Q: What does PBE+D3(BJ) give for WNbS₄ [Cm] (-1% biaxial strain in the (100) plane)?
A: The volume is 17.5 Å³/atom.

Task: estimate the PBE result for Sn₂Zn₃MgSi₂N₈ [C2] (+2.4% uniaxial strain along [100]).
Answer: volume 12.3 Å³/atom

Task: estimate the PET-MAD-S 1.6+D3(BJ) (machine-learned potential) result for Ga₄PBi₂Sb [I4̄2m] (at 1.5 GPa).
Answer: volume 26.7 Å³/atom

Task: estimate the PBE result for Zn₄SbB₃O₁₀ [Cm].
Answer: volume 11.9 Å³/atom

Q: What does r2SCAN+SOC give for SiWO5 [I4mm] (at 9 GPa)?
A: The volume is 13.9 Å³/atom.

Task: estimate the Stillinger-Weber (force field) result for HgTe [F-43m] (at 1 GPa).
Answer: volume 32.9 Å³/atom
Experiment gives HgTe (F-43m) at ambient pressure a volume of 33.50 Å³/atom (diffraction).

Q: What does SevenNet-l3i5 (machine-learned potential) give for Ru₂YP₂ [I4/mmm]?
A: The volume is 15.8 Å³/atom.

Q: What does PBEsol give for VTaN₂ [P6̄]?
A: The volume is 10.3 Å³/atom.

Q: What does LDA give for ordered Zr₀.₅Ti₀.₅Ge [R3̄m] (+1.6% uniaxial strain along [0001])?
A: The volume is 17.8 Å³/atom.

Task: estimate the r2SCAN result for Pt₂AlAgF₁₂ [P1̄].
Answer: volume 13.1 Å³/atom

Task: estimate the MACE-MPA-0 (machine-learned potential) result for MoCaBa₂O₆ [Fm3̄m] (at 3 GPa).
Answer: volume 14.9 Å³/atom
Experimentally, MoCaBa2O6 (Fm-3m) at ambient pressure has a volume of 14.71 Å³/atom (diffraction).

Q: What does LDA give for Ir2Si [P63/mmc]?
A: The volume is 13.4 Å³/atom.

Task: estimate the PBEsol result for Mn2SeTe [Cm] (-1% biaxial strain in the (010) plane).
Answer: volume 25.2 Å³/atom

Q: What does PET-OMat-S (machine-learned potential) give for wurtzite Si₀.₅Ge₀.₅ (+2.4% biaxial strain in the (10-10) plane)?
A: The volume is 22.8 Å³/atom.

Task: estimate the LDA result for lithium niobite (LiNbO₂).
Answer: volume 9.1 Å³/atom
In experiments on LiNbO2 (P63/mmc), the volume is 9.66 Å³/atom (diffraction).

Task: estimate the PBE result for PbBaSO₆ [F4̄3m].
Answer: volume 15.8 Å³/atom

Task: estimate the PBEsol result for wurtzite magnesium telluride (-2.4% biaxial strain in the (0001) plane).
Answer: volume 32.5 Å³/atom
Experimentally, unstrained MgTe (P63mc) has a volume of 32.42 Å³/atom (diffraction).

Q: What does r2SCAN+D4 give for Sb [Im-3m]?
A: The volume is 26.4 Å³/atom.
When Sb (R-3m) is measured, the volume is 30.21 Å³/atom (299 K, diffraction).

Q: What does PBEsol give for dimolybdenum nitride [R3̄m]?
A: The volume is 11.7 Å³/atom.
When Mo2N (I41/amd) is measured, the volume is 11.76 Å³/atom (diffraction).

Q: What does LAK give for ordered Mg₀.₂₅Zn₀.₇₅Se [Pmm2]?
A: The volume is 24.5 Å³/atom.

Q: What does PET-OMAD-S (machine-learned potential) give for Cd₈SSeTe₆ [Pmm2]?
A: The volume is 32.1 Å³/atom.

Q: What does PBE give for Cu2TlInSe4 [I-4] (+2.4% uniaxial strain along [001])?
A: The volume is 26.2 Å³/atom.

Task: estimate the MACE-MPA-0 (machine-learned potential) result for AlGa₅N₆ [P3m1] (-0.5% uniaxial strain along [11-20]).
Answer: volume 11.5 Å³/atom

Task: estimate the WC result for LiMgPtSn [F-43m].
Answer: volume 16.7 Å³/atom
Measurements on it find a volume of 16.36 Å³/atom (diffraction).